First-principles data

LaIn3 [Pm-3m, #221] by vdW-DF3-opt2 => cell volume per atom 26.7 Å3/atom
HoMnO3 [P63cm, #185] by AM05 => cell volume per atom 12.0 Å3/atom; vs experiment: volume 12.43 Å³/atom (diffraction)
AlSb [F-43m] by BLYP => G (polycrystalline average) 29.3 GPa, isotropic Young's modulus 71.4 GPa, polycrystalline Poisson's ratio ν 0.219, elastic stiffness coefficient c11 70.6 GPa, elastic stiffness coefficient c12 28.3 GPa, elastic stiffness coefficient c13 28.3 GPa; vs experiment: shear modulus 32.5 GPa (isotropic average), Young's modulus 83 GPa (polycrystal, 298 K), Poisson's ratio 0.33 (zincblende), C11 89.4 GPa (cubic ZnS structure), C12 44.3 GPa (300 K)
LaCoGe3 [I4mm] by optB88-vdW => E_form -0.61 eV per atom